crystal	space group	case	theory	remark	result	lab value
Bi2Te3-type In2Te3	-	free carriers (electrons)	HSE06 + SOC	-	S (900 K, doping 1e+18 cm⁻³) 8 μV K⁻¹; S (900 K, doping 1e+19 cm⁻³) 8 μV K⁻¹; S (900 K, doping 1e+20 cm⁻³) 7 μV K⁻¹	-
La3IrGe3	C2/m	193Ir Mössbauer spectrum	r2SCAN	-	quadrupole splitting ΔEQ of Ir 2.32 mm/s; Ir-site Vzz 15.0 ×10²¹ V/m²; iridium electric field gradient (EFG) asymmetry parameter 0.13	-
Au1 Ga2 In1	P2_1/m, #11	197Au Mössbauer effect	r2SCAN	-	quadrupole splitting ΔEQ of Au 1.57 mm/s; Au-site Vzz 14.2 ×10²¹ V/m²; gold electric field gradient (EFG) asymmetry parameter 0.49	-
F2 Ir1 O1	Pca2_1, #29	-	r²SCAN+rVV10	-	Ir-site Vzz -11.1 ×10²¹ V/m²; iridium electric field gradient (EFG) asymmetry parameter 0.70; absolute value of eQV_zz/h at the iridium nucleus 219 MHz; highest zero-field quadrupole resonance frequency of the Ir nuclei 118 MHz	-
Br5 Cd1 Cs3	I4/mcm, #140	free carriers (electrons)	r²SCAN + SOC	-	S (600 K, doping 1e+21 cm⁻³) -16 μV K⁻¹	-
monoclinic ZrO2	P2_1/c, #14	interstitial O, optimal growth conditions for forming the defect	r²SCAN with HSE06 band edges	-	defect formation energy ΔHD,q (q = +2, EF = EV) 0.65 eV; defect formation energy ΔHD,q (q = 0, EF = EV) 2.56 eV	-
Ba1 Mg1 O2	P4/nmm, #129	substitutional La impurity at the Ba site, optimal growth conditions for forming the defect	r²SCAN with HSE06 band edges	further charges may be stable	defect formation energy ΔHD,q (q = +1, EF = EV) -3.03 eV; defect formation energy ΔHD,q (q = 0, EF = EV) 1.14 eV	-
Ag3 Au4 Mn1	I4/mmm, #139	-	r2SCAN	-	Au-site Vzz 4.15 ×10²¹ V/m²; gold electric field gradient (EFG) asymmetry parameter 0.82	-
Na3 O1 S3 V1	Cmc2_1, #36	300 K	r2SCAN	-	phonon thermal conductivity along the a axis 1.4 W m-1 K-1; lattice thermal conductivity along the c axis 1.8 W m-1 K-1	-
SrIrPtAl5	Imm2	193Ir Mössbauer spectrum	r2SCAN	-	quadrupole splitting ΔEQ of Ir -0.74 mm/s; Ir-site Vzz -4.58 ×10²¹ V/m²; iridium electric field gradient (EFG) asymmetry parameter 0.54	-
Au1 Ga3 La2 Pd4	P-4m2, #115	-	r2SCAN	-	absolute value of eQV_zz/h at the gold nucleus 30.5 MHz; highest zero-field quadrupole resonance frequency of the Au nuclei 15.3 MHz	-
Ag1 C2 Cs2 O6	C2/m, #12	-	r²SCAN shifted to the HSE06 gap	-	α_direct at λ = 589 nm 43 per μm	-
Hf1 Mn1 O8 Sb2	Cmmm, #65	-	r²SCAN + SOC	-	magnetocrystalline anisotropy constant 0.018 MJ/m³; magneto-crystalline anisotropy energy E_MCA 0.017 meV per magnetic atom	-
Al1 In2 Sb3	I-4m2, #119	interstitial Sb	HSE06	further charges may be stable	charge-state transition level (3+/1+) referenced to the VBM 0.00 eV; charge-state transition level (3+/1+) under the CBM 0.93 eV; charge-state transition level (1+/0) referenced to the VBM 0.29 eV; donor ionization energy (1+/0) 0.65 eV; acceptor ionization energy (0/1-) 0.77 eV; charge-state transition level (0/1-) under the CBM 0.17 eV	-
CaAlSiO4F	C2/c	O on F's site, in the growth that favours it most	r²SCAN with HSE06 band edges	-	defect formation energy ΔHD,q (q = +1, EF = EV) 1.82 eV; defect formation energy ΔHD,q (q = 0, EF = EV) 1.50 eV; defect formation energy ΔHD,q (q = -1, EF = EV) 3.40 eV	-
Ba1 Cl8 Ge2 Mn1	P-1, #2	-	r²SCAN + SOC	-	Mn orbital moment for magnetization along [0.29 1 0.27] 0.006 Bohr magnetons; Mn orbital moment for magnetization along [1 −0.30 −0.19] 0.004 Bohr magnetons	-
Cu1 Si1 Zr2	P2_1/m, #11	-	r2SCAN	-	net magnetic moment μ 0.0 μB per atom	-
Al2 Au1 Cu2 Pt1 Sc2	P-4m2, #115	-	r2SCAN	-	Pt-site Vzz 1.15 ×10²¹ V/m²; platinum electric field gradient (EFG) asymmetry parameter 0.00	-
F1 O1 P1	P2_1, #4	-	r²SCAN+rVV10	-	root-mean-square displacement of P along one axis at 0 K 0.058 Å; root-mean-square displacement of O along one axis at 0 K 0.070 Å; root-mean-square displacement of F along one axis at 0 K 0.080 Å	-
Au1 Hf1 Zn1	P6_3/mmc, #194	197Au Mössbauer effect	r2SCAN	-	quadrupole splitting ΔEQ of Au -1.16 mm/s; Au-site Vzz -10.9 ×10²¹ V/m²; gold electric field gradient (EFG) asymmetry parameter 0.01	-
Sn0.25Ir0.75O2	P4_2/mnm, #136	random solid solution	r2SCAN	-	net spin moment ms 0.01 μB per atom	-
Cu2 Ga2 S3 Se1	C2, #5	-	GW (G₀W₀@r²SCAN)	-	theoretical minimum vertical gap between the valence and conduction bands 1.93 eV; theoretical band gap including spin-orbit coupling 1.93 eV; theoretical SOC-corrected minimum direct gap 1.93 eV	CuGaS1.5Se0.5 (alloy, I-42d): band gap 2.29 eV (experimental value quoted from Samanta), optical gap 2.14 eV (absorption)
Gd1 O1 Si1	R-3m, #166	-	r²SCAN + SOC	-	Gd orbital moment for magnetization along [0.50 1 0.60] 0.023 Bohr magnetons; mL(Gd) with spins along the a direction 0.019 Bohr magnetons	-
Cu6 Ni1 Pt5	Immm, #71	-	r²SCAN + SOC	-	μ_orb of Ni (spins ∥ c) 0.038 Bohr magnetons; mL(Ni) with spins along the a direction 0.042 Bohr magnetons	-